DFT results

- C, F substituting for C in a sheet, 1 in 32: hybrid DFT (HSE06) work function Φ 4.9 eV
- tetragonal FeTe, 2D form, 2-layer: PBE+D3(BJ) work function Φ 4.3 eV; vs lab value: FeTe (P4/nmm): work function 4.43 eV (film, 10 layers, (001) face, UPS)
- NiAs-type CrTe, (10-10)-oriented surface, slab thickness = 7.0 Å: DFT (r2SCAN) work function Φ 4.6 eV
- AgAl in P-6m2, (11-20)-oriented surface, slab thickness = 10.4 Å: DFT (PBE) work function Φ 4.1 eV
- TaSiC2 in R3m, (11-20)-oriented surface, slab thickness = 9.6 Å: DFT (PBE) work function Φ 4.0 eV
- W2Mo5, film, in (001) orientation,, approximately 10 Å thick, {411} in cubic notation, with niobium replacing the outermost molybdenum: DFT (r2SCAN) work function Φ 3.4 eV
- In, film, in (001) orientation,, thickness ≈ 9 Å, Al substituted for the outermost In: DFT (PBEsol) (remark: doubtful) work function Φ 4.0 eV
- NiAs-type BiNi, (10-10)-oriented surface, slab thickness = 3.6 Å: DFT (PBEsol) work function Φ 4.6 eV
- FeB-type TiSi, (100)-oriented surface, slab thickness = 9.8 Å: PW91 work function Φ 2.7 eV
- Ru2GeSi, film, in (100) orientation,, thickness ≈ 10 Å, Pb substituted for the outermost Ge: HSEsol (remark: doubtful: this k-mesh is coarse for a metal) work function Φ 4.2 eV
- Fe2CoPd in P4/mmm, (110)-oriented surface, slab thickness = 7.6 Å: DFT (PBE) work function Φ 4.7 eV
- Heusler TiAlRu2 in Fm-3m, (110)-oriented surface, slab thickness = 8.5 Å: DFT (PBE) work function Φ 4.6 eV
- CuGaTe2 in R-3m, (11-20)-oriented surface, slab thickness = 8.1 Å: DFT (r2SCAN) work function Φ 4.9 eV
- RhCu2 in I4/mmm, (001) surface, 16.4 Å film: DFT (PBEsol) work function Φ 4.4 eV
- Sn2Se3S, substitutional Al impurity at the Sn site (Al_Sn) (next to 6 Se) in a sheet, 1 out of 12: DFT (PBE) work function Φ 6.1 eV
- ZrTa2C3 in P-3m1, (10-10)-oriented surface, slab thickness = 11.0 Å: DFT (PBEsol) work function Φ 4.5 eV
- AuCuSn2, film, in (10-10) orientation,, thickness ≈ 8 Å, In substituted for the outermost Sn: PW91 work function Φ 4.0 eV
- NiH, film, in (001) orientation,, thickness ≈ 11 Å, Li substituted for the outermost Ni: DFT (PBEsol) work function Φ 3.1 eV
- CoNiSi2 in Pmn21, (010) surface, 15.5 Å film: DFT (r2SCAN) work function Φ 5.0 eV
- CoFe in P-6m2, (11-20)-oriented surface, slab thickness = 4.8 Å: DFT (PBE) work function Φ 3.4 eV
- NbSSe in P63mc, 2D form, 1 ML: PBE+D3(BJ) (remark: doubtful) work function Φ 5.6 eV
- delta1-MoN, (11-20)-oriented surface, slab thickness = 7.2 Å: DFT (PBEsol) work function Φ 4.3 eV; vs lab value: MoN (phase not stated): work function 5.33 eV (capacitor top electrode material)
- ThGe2 in Cmcm, (001)-oriented surface, slab thickness = 6.0 Å: DFT (PBEsol) work function Φ 3.7 eV
- Sc4AlInN6 in C2/m, (010)-oriented surface, slab thickness = 4.7 Å: DFT (r2SCAN) work function Φ 3.1 eV